compound  symmetry  observed  method  volume [Å³ per atom]
Al2GaAsSe3  No. 8  -  r2SCAN+rVV10  24.2
LaIrSn  P-62m  -  DFT (r2SCAN)  23.1
LaCuOI2  P4/nmm  -  r2SCAN+D4  26.8
PtCo2CaO6  No. 5  -  DFT (r2SCAN)  11.8
Tl2HfF6  F-43m  -  DFT (r2SCAN)  22.8
ZrScTe4I  No. 25  -  r2SCAN+rVV10  34.0
Ni4Be3Zn  P4/mmm  -  DFT (r2SCAN)  9.4
Zn4B6O13  No. 217  volume 9.05 Å³/atom (diffraction)  DFT (r2SCAN)  9.0